[PBEsol+DMFT] scandium cobalt aluminum germanide (Sc₃CoAl₃Ge₂) (P6̄2m), +1% biaxial strain in the (10-10) plane: largest long-lived d-shell local moment in the paramagnetic state = 0.085 μB, maximum instantaneous local moment of a d shell = 1.378 μB, mass enhancement m*/m = 1.070
[DFT (PBEsol)] Al₂In₂P₃Sb (R3m), +2% biaxial strain in the (11-20) plane (remark: without LO-TO splitting): top zone-centre optical mode = 411 cm-1
[r2SCAN meta-GGA] strontium magnesium zinc nitride (Sr₂MgZnN) (P4/mmm): average DOS within approximately ±0.2 eV of the Fermi level = 0.655 states/eV per atom, unscreened plasma energy averaged over polarisation directions = 3.312 eV, intraband plasma frequency ωp (E ∥ ab) = 3.404 eV, intraband plasma energy for polarisation parallel to the c axis = 3.121 eV, ⟨ρλ⟩ (orientational average) = 19.86 10⁻¹⁶ Ω m², product of resistivity and electron mean free path in the ab plane = 18.80 10⁻¹⁶ Ω m²
[r2SCAN meta-GGA] LaSc2NO2 (P-3m1): formation enthalpy = -2.86 eV/atom
[r2SCAN meta-GGA] LiNiBr4 (I-4) (remark: not the ground state; doubtful): electron effective mass m* = 2.76 m0
[vdW-DF2] Mg2SSe (P-4m2), +1.2% uniaxial strain along [001]: E_strained − E_unstrained = 0.402 meV/atom, applied uniaxial stress (σ > 0 for tension) = 0.415 GPa
[SevenNet-l3i5 (machine-learned potential)] Ag₂Ba₂S₂Se (C2/m): formation enthalpy = -1.24 eV/atom
[r2SCAN meta-GGA] ZnMgCd₄Se₅Te (Cm), -1% biaxial strain in the (001) plane: E_strained − E_unstrained = 1.161 meV/atom, average in-plane stress (σxx + σyy)/2 (tensile > 0) = -0.662 GPa
[DFT (PBEsol)] half-Heusler PtErSb: volume per atom = 23.1 Å^3/atom
[N12] CaAuB (P-6m2), on the lattice of CaIrB: ρ0λ along c = 29.47 10⁻¹⁶ Ω m²
[r2SCAN meta-GGA] lanthanum manganese iron germanide (LaMnFeGe₂) (I4̄m2): formation enthalpy = -0.51 eV/atom
[WC] intermetallic YZn₃ (Pm3̄m): average DOS within approximately ±0.2 eV of the Fermi level = 0.797 states/eV per atom, average band velocity magnitude at EF = 4.905 10⁵ m/s
[MACE-MPA-0 (machine-learned potential)] intermetallic Au₅Ni (P4/mmm): lowest zone-center optical phonon frequency (negative if imaginary) = 38.03 cm-1
[SOGGA] KBO₂ (I4̄2d): volume per atom = 10.0 Å^3/atom; vs lab value: KBO2 (R-3c): volume 14.37 Å³/atom (diffraction)
[r2SCAN meta-GGA] LiMg2GaS4 (I-42m): formation enthalpy = -1.43 eV/atom
[DFT (PBEsol)] MoLi₃O₃F₃ (R3), +2% biaxial strain in the (0001) plane, other dimensions held: lowest zone-center optical phonon frequency (negative if imaginary) = 142.4 cm-1, relative permittivity εr (electronic contribution, averaged over directions) = 2.938, zero-frequency electronic refractive index (directional average) = 1.714, Δn (ne − no) = -0.133
[HSE06 hybrid DFT] tantalum rhodium boride (TaRh₂B₄) (Immm): formation enthalpy = -0.66 eV/atom
[SevenNet-l3i5 (machine-learned potential)] intermetallic Ir₆Zn₃Al₂Ga (Immm), +2.4% shear strain between [001] and [010]: E_strained − E_unstrained = 2.047 meV/atom, shearing stress (τ) = 1.969 GPa
[PET-OMat-S (machine-learned potential)] CaAu2In2 (I4/mmm) (remark: without LO-TO splitting): top zone-centre optical mode = 146 cm-1
[PET-MAD-S 1.6 (machine-learned potential)] Cd₄SSeTe₂ (I4̄2m): modulus of rigidity (Hill average) = 13.45 GPa, polycrystalline Young's modulus (Hill) = 36.62 GPa, elastic tensor component C11 = 54.15 GPa, elastic tensor component C12 = 38.80 GPa, elastic tensor component C13 = 38.83 GPa, elastic tensor component C33 = 55.54 GPa
[r²SCAN+D3(BJ)] hafnium tantalum platinum sulfide (HfTa₂Pt₂S₁₀) (C2/m): volume per atom = 20.1 Å^3/atom
[r2SCAN meta-GGA] ordered Mg₀.₅Cd₀.₅O (R3̄m): lowest zone-center optical phonon frequency (negative if imaginary) = 161.5 cm-1, relative permittivity εr (electronic contribution, averaged over directions) = 4.181, lattice thermal conductivity (κxx + κyy + κzz)/3 at 300 K = 8.864 W/m·K, basal-plane (⊥ c) lattice thermal conductivity at T = 300 K = 9.164 W/m·K, κph ∥ c at 300 K = 8.265 W/m·K, isotopically pure lattice thermal conductivity κ_pure at 300 K, averaged over x, y and z = 9.119 W/m·K
[DFT (PBEsol)] zinc-blende SiGe (F-43m): calculated minimum direct band gap = 1.633 eV
[TM] L12 Ni3Fe (Pm-3m): average DOS within approximately ±0.4 eV of the Fermi level = 0.776 states/eV per atom, degree of spin polarisation around EF = -62.40 %, largest on-site spin moment = 2.944 μB; vs lab value: ordered moment 2.75 μB (for Fe, neutron diffraction)
[SevenNet-l3i5 (machine-learned potential)] intermetallic V₃In (Cmmm): formation enthalpy = 0.14 eV/atom
[PBEsol+D3(BJ)-ATM] SnCs₂Cl₄IBr (I4mm) (remark: doubtful): relative permittivity εr (electronic contribution, averaged over directions) = 3.727, zero-frequency electronic refractive index (directional average) = 1.931
[HSE06 hybrid DFT] zirconium zinc silicide (ZrZn₂Si) (P4/mmm): elastic tensor component C13 = 63.57 GPa, elastic tensor component C33 = 180.8 GPa, elastic tensor component C44 = 75.79 GPa, Poisson's ratio (Voigt–Reuss–Hill average) = 0.231, polycrystalline longitudinal sound velocity = 5.742 km s⁻¹, transverse acoustic velocity vT in polycrystalline form = 3.395 km s⁻¹
[HSE06 hybrid DFT] K2NiF4-type RuBa₂O₄ (remark: without LO-TO splitting): top zone-centre optical mode = 578 cm-1
[r2SCAN meta-GGA] intermetallic LaNi (Cmcm): dimensionless electron–phonon coupling λel-ph = 0.746, electronic mean free path at T = 300 K = 2.889 nm
[r2SCAN meta-GGA] Ba3SrTaNbS9 (P3m1): harmonic average of the effective mass of holes over crystal directions = 0.794 m0
[HSE06 hybrid DFT] Mo2Ru3Al (Cmmm): average DOS within approximately ±0.2 eV of the Fermi level = 0.550 states/eV per atom
[DFT (PBEsol)] intermetallic SrScAg₂ (P4/mmm): lowest zone-center optical phonon frequency (negative if imaginary) = 77.25 cm-1, phonon-limited basal-plane resistivity at 300 K = 21.49 uOhm cm, c-axis electron-phonon resistivity at 300 K = 29.48 uOhm cm, dimensionless electron–phonon coupling λel-ph = 0.414, electronic mean free path at T = 300 K = 5.255 nm